DFT results

formula	symmetry	case	method	remark	vacuum work function [eV]	expt.
BaSi	Cmcm	(100) surface, 9.9 Å film	SCAN	-	2.79	-
PtPdSi2	Pmc2_1	(0 1 0)-oriented surface, thickness t = 18.0 Å	DFT-PBEsol	-	4.83	-
MnFePtNi	R3m	(11-20)-oriented surface, thickness t = 8.0 Å	DFT-PBEsol	not the ground state	4.50	-
1T-PtSe2	P-3m1	sheet, 5 layers	rev-vdW-DF2	-	4.83	-
HfNi2Si2	I4/mmm	(1 0 0)-oriented surface, thickness t = 7.4 Å	DFT-PBE	-	4.67	-
PtPdTe4	C2/m	(010) surface, 4.0 Å film	DFT (LDA)	-	4.41	-
PdTa2S4Se2	Cm	atomically thin sheet, 2 layers thick	r2SCAN+rVV10	doubtful	5.37	-
RuIr	P4/mmm	(110) surface, 9.6 Å film	DFT-PBE	-	5.22	-
Hf2Sn2Se4Te3S	-	atomically thin sheet	DFT-PBE	doubtful	5.41	-
hexagonal close-packed Ru	-	(0001)-oriented surface, thickness t = 10.6 Å	DFT-r2SCAN	-	4.96	work function = 5.4 eV ((0001) face)
WMoS2Te2	Cm	atomically thin sheet, 2 layers thick	DFT-r2SCAN	doubtful	5.92	-
face-centered cubic Pd	-	(1 1 1)-oriented surface, thickness t = 9.1 Å	optB88-vdW	-	5.58	work function = 5.67 eV ((111) face, from a review of measurements)
CuAu-type NiPt	-	(1 1 0)-oriented surface, thickness t = 3.8 Å	WC	-	5.42	-
cubic SiP2	-	(0 0 1)-oriented surface, thickness t = 11.4 Å	optB86b-vdW	doubtful	5.12	-
Pd2In3	P-3m1	(0001)-oriented surface, thickness t = 5.6 Å	DFT-PBE	-	4.25	-
HfWN2	P-6m2	(11-20)-oriented surface, thickness t = 7.3 Å	revPBE	-	3.74	-
Sc2AlN3	Immm	(0 0 1)-oriented surface, thickness t = 4.6 Å	DFT-PBEsol	-	3.26	-
NbAs	I4_1md	(1 1 0)-oriented surface, thickness t = 4.9 Å	DFT-PBEsol	-	4.70	-
NiSi	Pmmn	(0 1 0)-oriented surface, thickness t = 8.1 Å	r2SCAN+rVV10	-	5.01	NiSi (Pnma): work function = 4.82 eV
AuAg	R-3m	(10-10) surface, 5.1 Å film	DFT-PBEsol	-	4.78	-
ZrPtGe2	Pmn2_1	(1 0 0)-oriented surface, thickness t = 4.1 Å	DFT (LDA)	-	4.56	-
TaMoSe4	-	sheet	WC	-	5.60	-
Ti3MoCN	Imm2	(0 1 0)-oriented surface, thickness t = 6.3 Å	DFT-PBEsol	-	3.56	-
bcc W	-	(1 1 1)-oriented surface, thickness t = 14.6 Å	DFT-PBEsol	-	4.29	work function = 4.3 eV (single crystal, (111) face, thermionic emission)